With r2SCAN+rVV10, we obtain for Ga7Te8Cl5 [P1] a net spin moment of 0.00 Bohr magnetons per atom. Calculations on BaB4C2N2 [Cmce] with r2SCAN meta-GGA yield a mean atomic volume of 13.7 Å³ per atom. Calculations on Zr2Si2Te4Se3 [P-1] with r2SCAN with spin-orbit coupling yield an E_inv (r2SCAN, negative for inverted bands) of 0.04 eV. With r2SCAN meta-GGA, we obtain for Hf4Zr2PbSnB10 [P3m1] a mean atomic volume of 12.3 Å³ per atom. Calculations on the (110) surface of Sr2ScTaSi2O10 [P-1] (against: GaN) with r2SCAN meta-GGA yield an E_vac − E_VBM (semilocal DFT) of 6.86 eV and an electron affinity at the semilocal level of 2.48 eV. With HSE06 hybrid DFT, we obtain for Li2PbTeO6 [R-3] a theoretical smallest valence-to-conduction band separation at the same k-point of 2.59 eV and a theoretical electronic band gap E_g with SOC included of 2.49 eV. Calculations on InNbN2 [P63/mmc] (temperature: 300, doping: 20) with a constant relaxation time in r2SCAN with spin-orbit coupling yield a Seebeck coefficient at 300 K and an electron concentration of 10²⁰ cm⁻³ in the constant relaxation time approximation of -158 μV/K and a Seebeck coefficient at 300 K and a hole concentration of 10²⁰ cm⁻³ in the constant relaxation time approximation of 113 μV/K. With r2SCAN meta-GGA, we obtain for TaNi2Pt [I4/mmm] a shear modulus of 104 GPa and an E-modulus of 274 GPa. Calculations on CaMgSi [P4/nmm] with vdW-DF-cx yield a mean atomic volume of 23.0 Å³ per atom. As measured, CaMgSi (Pnma) has a volume of 22.93 Å³/atom (296 K, diffraction). Calculations on Zr2Hg3 [I4/mmm] with DFT (PBEsol) yield a shear modulus of 35 GPa and an E-modulus of 95 GPa. With G0W0@r2SCAN (with r2SCAN's spin-orbit coupling added), we obtain for GaV3O9 [C2/c] a smallest direct bandgap in single-shot GW (G₀W₀) with spin–orbit effects of 4.58 eV and a theoretical energy difference between the lowest direct and fundamental quasiparticle gaps (G₀W₀ including spin–orbit coupling) of 0.04 eV. Calculations on EuZr6WO16 [P1] with PBE0 yield an E_f of -3.30 eV/atom. Calculations on the (121) surface of BeZnSn2As4 [I-4] with r2SCAN meta-GGA yield a γ_surf of 0.78 J/m^2. Calculations on La2Zr2O5Se2 [I4/mmm] with HSE06 hybrid DFT yield a theoretical band gap of 2.76 eV. With QSGW, we obtain for rhombohedral SnTe an E_g^dir (QSGW) of 0.45 eV. Experimentally, SnTe (NaCl type, Fm-3m) has a band gap of 0.18 eV (at L). Calculations on a N_O center in GaAs3O6 [P31c] with the study of a defect (r2SCAN+rVV10, against HSE06's band edges, with one trapped carrier's self-interaction removed) yield a defect formation enthalpy at mid-gap E_F under the growth conditions most favourable to the defect of 2.23 eV.